compound & symmetry & system & measured & method & remark & result \\
\hline
monoclinic Sn2SiTe3S & Cm & - & - & PBEsol & - & volume 32.6 Å³ per atom \\
cubic Sc2Ir6B(111) surface & Fm-3m & thickness t = 13.8 Å & - & HSE06 & doubtful: it includes the strain energy of another functional's geometry & surface energy per unit area 2.74 J/m^2 \\
monoclinic AgBS2 & P21 & - & - & PET-OMat-S (machine-learned potential) & - & volume 19.6 Å³ per atom \\
trigonal ordered In0.5Ga0.5S0.25Se0.75 & P3m1 & V_In^{0} (next to 1 In and 3 Se), supercell of 32 atoms & - & r2SCAN+D3(BJ) & doubtful: the moment doesn't fit the electron count, so bands are partly filled on this k-mesh & calculated maximum bandgap in the neighbourhood of the Fermi energy 0.287 eV; calculated energy gap between occupied and unoccupied states 0.000 eV \\
tetragonal ZrCo2P2(100) surface & I4/mmm & thickness t = 5.5 Å & - & PBEsol & - & surface energy per unit area 2.21 J/m^2 \\
tetragonal HfZrN2O & I4mm & V_O^{0}, 25-atom supercell, elemental reference states & - & MACE-MPA-0 (machine-learned potential) & - & defect formation energy 6.49 eV \\
trigonal Pd7Au2 & P-31m & - & - & HSE06 & - & DOS within ~0.4 eV of E_F 1.028 states/eV per atom \\
Ba4Pd4LiAg3Zn4 & R3m & - & - & r2SCAN+D3(BJ)-ATM & - & ΔH_f -0.41 eV/atom \\
orthorhombic YCoSn & Pnma & - & - & r2SCAN+rVV10 & - & DOS within ~0.4 eV of E_F 0.656 states/eV per atom \\
NbMoWPt2Si6 & Cm & - & - & PET-OMAD-S (machine-learned potential) & - & volume 14.3 Å³ per atom \\
tetragonal ordered LaPt2Ga0.5Al1.5 & P-4m2 & H_i^{0}, 40-atom supercell, elemental reference states & - & revTPSS & doubtful: it includes the strain energy of another functional's geometry & defect formation energy 0.02 eV \\
monoclinic Mg3Zn8Ga & Cm & V_Zn^{0} (site 2 of 4), supercell of 36 atoms & - & HSE12 & - & DOS within ~0.4 eV of E_F 0.240 states/eV per atom \\
orthorhombic Hf2CN & Pmm2 & S_N (site 3 of 4), 1 of 8 replaced & - & r2SCAN & - & lattice parameter a 4.615 Å; b-axis lattice constant 4.619 Å; cell length c 9.235 Å; avg. dopant–NN distance (6 neighbors) 2.464 Å; volume change per atom 2.888 % \\
WMoS2Se2 & Pmn21 & Nb substituting for W, 1 in 4 & WMoS2Se2 (alloy, P63/mmc): optical gap = 1.74 eV (nanostructure, UV-Vis absorbance) & SCAN+rVV10 & - & calculated maximum bandgap in the neighbourhood of the Fermi energy 0.585 eV; calculated energy gap between occupied and unoccupied states 0.000 eV \\
PtCoGe & P3m1 & - & - & PBEsol & - & net magnetic moment μ 0.04 μ_B/atom \\
orthorhombic V3Mo2Ru(010) surface & Cmmm & thickness t = 12.8 Å & - & HSE06 & doubtful: it includes the strain energy of another functional's geometry & surface energy per unit area 3.10 J/m^2 \\